When SnZn$_6$S$_7$ (tin zinc sulfide) in R3m, no. 160 is calculated with GGA-PBEsol, the median optical transition energy is 5.306 eV.
When Nb7Ru in Im-3m is calculated with r²SCAN, the unit-cell edge length a is 6.511 angstrom, the D$_{calc}$ is 9.039 g/cm^3, the mean nearest-neighbour distance is 2.820 angstrom, the shortest center-to-vertex distance in the Ru coordination polyhedron is 2.820 angstrom and the maximum first-shell Ru–neighbour separation r$_{max}$ is 2.820 angstrom.
When Co$_2$B (cobalt boride) in I4/mcm, no. 140 is calculated with r²SCAN, the volume is 8.6 A^3/atom. As measured, Co2B (I4/mcm) has a volume of 8.85 Å³/atom (diffraction).
We ran HSE on intermetallic Sr$_2$Zn$_7$Al in P$\bar{4}$m2, no. 115 and found that its volume is 21.0 A^3/atom.
When Cu2HgSnTe4 in Ama2 is calculated with SevenNet-l3i5 (machine-learned potential), the transverse sound velocity v$_t$ of the polycrystalline aggregate is 1.473 km s⁻¹ and the Debye temperature from elastic constants is 156.9 K.
We ran r²SCAN on intermetallic Ca$_2$Ag in I4/mcm, no. 140 and found that its formation energy per atom is -0.22 eV per atom.
We ran GGA-PBEsol on V2Cu3Ni3 in Pmmm and found that its total magnetic moment per atom is 0.62 μ_B/atom.
We ran vdW-DF3-opt2 on intermetallic ZnAu$_2$Ga in P6$_3$/mmc, no. 194 (under 5 GPa pressure) and found that its volume is 16.9 A^3/atom.
We ran HSE on intermetallic TiTaCu$_5$Pt in Pmm2, no. 25 (-3.6% (001) biaxial strain, out-of-plane dimension fixed) and found that its D(E) averaged from about 0.2 eV below to about 0.2 eV above E$_F$ is 0.470 states/eV per atom.
When BaPbF$_6$ (barium lead fluoride) in R$\bar{3}$, no. 148 is calculated with r²SCAN, the volume is 15.0 A^3/atom. As measured, BaPbF6 (R-3m) has a volume of 15.08 Å³/atom (diffraction).
When H$_4$Hg$_2$N$_2$BrCl in Pmm2, no. 25 (+1.2% (001) biaxial strain) is calculated with HSE06+BSE, the refractive index at 589 nm including excitonic effects is 2.134.
When Sc2SbO2 in I4/mmm is calculated with HSE, the D(E) averaged from about 0.2 eV below to about 0.2 eV above E$_F$ is 0.091 states/eV per atom.